First-principles data

- Co2RhAl [P4/mmm]: PBEsol V/N 12 A^3/atom
- CdMg2SeTe2 [#21]: HSE06 V/N 28 A^3/atom
- ZrPt2In [Pmmm]: r²SCAN V/N 19 A^3/atom
- HgHI [#1]: rVV10 V/N 30 A^3/atom
- SrNbNO2 [#108], -1% uniaxial strain along [110]: r2SCAN0 V/N 13 A^3/atom
- Zn2GeSiSb4 [#82]: r2SCAN+D3(BJ) V/N 27 A^3/atom
- Ti2VSi2 [P4/mbm], -1% uniaxial strain along [110]: PBEsol V/N 14 A^3/atom
- Zr2PdIn [#123]: r²SCAN V/N 20 A^3/atom
- Ba2ScHfO6 [#225]: OFR2 V/N 14 A^3/atom
- Hf2ZrN [#65]: vdW-DF V/N 18 A^3/atom
- Ti2N (dititanium nitride) [#164]: HSE12s V/N 12 A^3/atom [lab value: Ti2N (I41/amd): volume 12.58 Å³/atom (diffraction)]
- InAlN2 [R-3m], at 2.5 GPa: r2SCAN-L V/N 10 A^3/atom
- LaScPt2Zn [I-4m2], -3% biaxial strain in the (001) plane: HSE06 V/N 20 A^3/atom
- Rb2LaBiS4 [#10], at 4 GPa: HSE06 V/N 27 A^3/atom
- MgScHf [#129]: PBEsol V/N 22 A^3/atom
- CaMgAgAu [#8]: r²SCAN V/N 22 A^3/atom